Computed values

Task: estimate the HSE06+D3 result for MnWO4 (space group P2/c) (remark: D3 may have made this false; the highest polar mode's).
Answer: TO phonon at Γ 887 cm⁻¹

Task: estimate the rVV10 result for thallium bismuth telluride (space group R-3m).
Answer: energy of formation -0.29 eV per atom

Q: What does optB86b-vdW give for Nd3Te4 (space group I-43d) (remark: 4f moments left out)?
A: The net moment is 0.00 μB per atom.

Measurements on K2O2 (Cmce) find a = 6.736, b = 7.001, c = 6.479 Å (diffraction, on the paper's own axes).
Task: estimate the revPBE+D3 result for potassium peroxide (space group Cmce).
Answer: lattice constant a 6.814 Å, lattice constant b 7.006 Å and lattice constant c 6.475 Å

Measurements on MgCO3 (R-3c) find a bulk modulus of 112 GPa (magnesite, isothermal).
Q: What does r²SCAN, Reuss's bound at 300 K give for magnesite (magnesium carbonate) (space group R-3c)?
A: The bulk modulus is 106 GPa.

Task: estimate the LAK result for potassium blue bronze (K₃Mo₁₀O₃₀).
Answer: lattice constant a 18.374 Å, lattice constant b 7.554 Å, lattice constant c 9.994 Å and cell angle β 118.25 degrees

Experiment gives Na2SO3 (P-3) a volume of 13.10 Å³/atom (diffraction).
Task: estimate the LAK result for sodium sulfite (space group P-3).
Answer: volume 12.7 Å³ per atom

Q: What does r²SCANh give for γ′-trinickel aluminide?
A: The volume is 10.9 Å³ per atom.